DFT results

PBE run on TiSi5C6 (P3m1), Sb on the Ti site (SbTi), substituted fraction x = 1/4 finished: calculated largest E_g near the Fermi energy = 1.253 eV, calculated energy gap between occupied and unoccupied states = 0.000 eV
PBEsol run on TaWMo2Si8 (0 1 0) (Cmm2), 11.8 Å thick film finished: mean density of states in a window of roughly ±0.2 eV centred on E_F = 0.400 states/eV per atom
PBE run on NbPt2 (0 1 0) (Immm), 9.9 Å thick film finished: vacuum work function = 4.65 eV
PBE run on InGaO3 (R3c) finished: mean atomic volume = 11.5 Å^3/atom; vs expt.: InGaO3 (P63/mmc): volume 11.42 Å³/atom (diffraction)
PBE run on GeSi5N8 (Pm), neutral N vacancy (VN) (site 8 of 8), 28-atom simulation cell, with respect to the elemental phases finished: formation energy E_f = 5.37 eV
PBE run on ScBiO3 (R3c) finished: unit-cell parameter a = 5.783 Å, c-axis length = 14.62 Å, density = 7.103 g cm⁻³, mean distance to the closest neighbouring atom = 2.120 Å, average bond length from Sc to its 6 closest atoms = 2.146 Å
PBE run on MgZn3O4 (R3m), (11-20) surface, 8.1 Å film (remark: doubtful: it includes the strain energy of another functional's geometry) finished: surface energy per unit area = 1.04 J m-2
SCAN run on GaAl3N2As2 (R3m) finished: mean density of states in a window of roughly ±0.4 eV centred on E_F = 0.136 states/eV per atom
SevenNet-l3i5 (machine-learned potential) run on InAl2N2As (11-20) (P3m1), 3.5 Å thick film finished: surface energy per unit area = 0.44 J m-2
r2SCAN run on Al4AsSb3 (11-20) (R3m), 6.4 Å thick film finished: E_vac − E_CBM = 4.88 eV
PBEsol run on MgHg2S2Se (11-20) (P3m1), 4.2 Å thick film finished: calculated VBM–CBM gap = 2.28 eV
PBE run on CoNiSi2 (Pmc21), (110) surface, 11.0 Å film finished: surface energy per unit area = 1.74 J m-2